Simulation summary

## In3AlAsSb3 in Pmm2
PBE results
volume per atom: 33.1 Å3/atom

## W3Re in Pm-3n, -4.5% equibiaxial strain in (001), other strain components zero
PBEsol results
density of states N(E) averaged over approximately E_F ± 0.2 eV: 0.704 states/eV per atom
elastic strain energy: 186.1 meV/atom
half-trace of the in-plane stress tensor (compression negative): -47.77 GPa

## FePtNi6 in Fm-3m, -3% uniaxial strain along [111]
MACE-MPA-0 (machine-learned potential) results
elastic strain energy: 11.42 meV/atom
uniaxial stress (tension positive): -10.44 GPa

## cubic lithium niobate
r²SCAN results
remark: doubtful
direction-averaged hole mass m_h (harmonic mean): 1.600 m_e

## YPaO4 in I4_1/amd, +3% (001) biaxial strain
r²SCAN results
volume per atom: 13.4 Å3/atom

## InLiMn2O4 in Pmm2
rSCAN results
remark: doubtful: it includes the strain energy of another functional's geometry
E_f: -1.92 eV/atom

## Ba2ScNbO6 in Pmm2, +1.2% (010) biaxial strain
PBEsol results
remark: doubtful
shortest center-to-vertex distance in the O coordination polyhedron: 1.868 Å

## 2H-tungsten diselenide in P6_3/mmc, -0.5% (0001) biaxial strain
SevenNet-l3i5+D3(BJ) (machine-learned potential) results
volume per atom: 19.8 Å3/atom
experiment: unstrained WSe2 (P63/mmc): volume 20.26 Å³/atom (diffraction)

## GaInO3 in R32
RPBE results
remark: doubtful: it includes the strain energy of another functional's geometry
E_f: -1.46 eV/atom

## PbFe2SnO6 in R3
PBE results
unit-cell parameter a: 5.460 Å
c-axis length: 14.40 Å
density ρ: 7.150 g/cm³
⟨d_NN⟩: 2.023 Å
shortest center-to-vertex distance in the Pb coordination polyhedron: 2.453 Å
distance from Pb to its farthest first-shell neighbor: 2.620 Å

## CsCl-type CsBr in Pm-3m
GW (G0W0@PBE) results
calculated band gap E_g: 6.91 eV
experiment: band gap 7.3 eV

## Pb2Sn2S3Se in Cm
SevenNet-l3i5 (machine-learned potential) results
volume per atom: 26.8 Å3/atom

## Ga4TeSeS2 in Fmm2
r²SCAN results
remark: doubtful: the gap is so narrow that the bands may be inverted
direction-averaged hole mass m_h (harmonic mean): 0.433 m_e

## SrZrSi2 in Amm2
PBE results
total DOS at the Fermi energy: 0.514 states/eV per atom
mean Fermi speed: 3.985 10⁵ m/s

## AlAs (aluminum arsenide) in Pa-3
PBE results
bulk modulus K: 66 GPa
experiment: AlAs (zincblende, F-43m): bulk modulus 74 GPa

## Li3FeF6 in R-3
PBE results
volume per atom: 10.9 Å3/atom

## Cd3MnO4 in Pm-3m, uniaxially strained by -4.5% along [001]
PBEsol results
density of states N(E) averaged over approximately E_F ± 0.4 eV: 0.067 states/eV per atom
maximum site-projected spin moment: 4.380 μ_B
elastic strain energy: 12.12 meV/atom
uniaxial stress (tension positive): -7.251 GPa

## CsBiF6 in R-3
r²SCAN results
calculated band gap E_g: 4.16 eV

## antifluorite rubidium sulfide in Fm-3m
PBEsol results
frequency of the lowest Γ-point optical mode (negative values denote imaginary frequencies): 91.16 cm-1

## MgSbSe3 in R-3
PBE+D3(BJ) results
direction-averaged hole mass m_h (harmonic mean): 0.914 m_e

## ZrVH4 in C2/m, on the lattice of ZrTiH4
PBEsol results
magnetic moment: 0.16 Bohr magnetons per atom

## PbLaSn2O6 in R32
LDA results
volume per atom: 13.7 Å3/atom

## TaMo7 in C2/m, under 16 GPa
r²SCAN results
distance from Ta to its farthest first-shell neighbor: 2.715 Å
volume change: -5.243 %

## AuCu2In3 in P-3m1
PBE results
E_f: 0.01 eV/atom

## ZnAl2SiO6 in P-3m1, under 4.5 GPa
HSE06@PBE results
calculated E_g (direct): 2.762 eV

## Ta4NbC5 in C2/m
LDA results
density of states N(E) averaged over approximately E_F ± 0.2 eV: 0.323 states/eV per atom

## ordered CdSe0.2Te0.8 in R3m
MACE-MPA-0 (machine-learned potential) results
volume per atom: 35.5 Å3/atom

## ordered HgS0.25Se0.75 in Cm, same cell size and shape as Cd4SSe3
LDA results
⟨d_NN⟩: 2.546 Å
mean bond length between the Hg site and its 4 nearest neighbours: 2.572 Å

## YFe4Al8 in I4/mmm, +1.6% equibiaxial strain in (001), other strain components zero
PET-OMat-S (machine-learned potential) results
elastic strain energy: 7.173 meV/atom
half-trace of the in-plane stress tensor (compression negative): 4.717 GPa

## ordered Al0.5In1.5O3 in R3, -3% (10-10) biaxial strain
HSE06@PBE results
calculated E_g (direct): 3.306 eV

## Ca2TiMoO6 in P4/mmm
PBE results
remark: doubtful: it includes the strain energy of another functional's geometry
E_f: -2.72 eV/atom

## HfRe2 in P6_3/mmc, +1.5% (0001) biaxial strain
LDA (VWN) results
density of states N(E) averaged over approximately E_F ± 0.4 eV: 0.893 states/eV per atom